r²SCAN gives BaAlGe (barium aluminum germanide) (I41md, #109) a calculated band gap of 0.00 eV. As measured, BaAlGe (P-6m2) has a band gap of 0 eV (a metal, no gap). PBEsol predicts that Rb3KBr4 (rubidium potassium bromide) (Pm-3m, #221) has a calculated band gap of 4.22 eV. r²SCAN predicts that BeZnSe2 (beryllium zinc selenide) (R3m, #160) (+0.5% biaxial strain in the (0001) plane) has a calculated band gap of 2.91 eV. HSE06 predicts that Sc2GaN3 (scandium gallium nitride) (P-3m1, #164) has a calculated band gap of 1.88 eV. PBEsol gives MgZnTe2 (P-4m2) a calculated band gap of 1.53 eV. HSE06@PBE predicts that CuAu-ordered InGaP2 (+2% biaxial strain in the (001) plane, other dimensions held) has a calculated band gap of 1.49 eV. When unstrained Ga0.5In0.5P (alloy, F-43m) is measured, the band gap is 1.9 eV (298 K, direct, random alloy (disordered Ga/In)). HSE06@PBE predicts that Sr2HgN2 (strontium mercury nitride) (I4/mmm, #139) has a calculated band gap of 1.16 eV. LDA predicts that CdCl2 (cadmium chloride) (R-3m, #166) (+1.6% uniaxial strain along [11-20]) has a calculated band gap of 3.04 eV. Experiment gives unstrained CdCl2 (R-3m) a band gap of 6.4 eV (single crystal, near-normal-incidence reflectance).